At the r2SCAN level, tetragonal Cu5S4 in I-42m, no. 121 shows a formation energy of -0.3 eV per atom.
According to r2SCAN+rVV10, orthorhombic Ca2SnSe4 in Cmmm, no. 65 has a density of 4.33 g/cm³, an energy above competing phases of 50 meV/atom and a cohesive energy of 4.14 eV/atom.
At the r2SCAN level, LaBO3 in Pnma shows a magnetic moment of 0.0 μB per atom.
At the r2SCAN level, orthorhombic Hf3GeN in Cmcm, no. 63 shows a bulk modulus of 181 GPa.
At the r2SCAN+rVV10 level, the (010) surface of InAsS3 in Cmc21 shows an ionization energy of 6.0 eV.
According to r2SCAN+DMFT on the frontier bands at 600 K, paramagnetic, monoclinic Ba2VO4 in P21/c, no. 14 has a gap of the paramagnet by DMFT on the frontier bands of 2.34 eV and a lasting local moment by DMFT on the frontier bands of 1 μB.
At the LDA level, tetragonal Th2GeN2 in I4/mmm, no. 139 (compare: mixture) shows a calculated band gap in LDA of 0.00 eV.
According to r2SCAN+rVV10, rock-salt CsF has a magnetic moment of 0.0 μB per atom.
At the r2SCAN level, orthorhombic MnRhGe in Ima2, no. 46 shows a volume of 15 Å³ per atom. In the lab, MnRhGe (Ima2) shows a volume of 14.71 Å³/atom (diffraction).
At the r2SCAN level, the (301) surface of SeO2 in P42/mbc shows a surface energy of 0.3 J/m².
At the r2SCAN+rVV10 level, tetragonal Ca4SbAsO in I4mm, no. 107 shows a bulk modulus of 56 GPa.
At the r2SCAN+U level, Mn2FeTaO6 in R3 shows a density of 6.59 g/cm³ and an energy above competing phases of 29 meV/atom.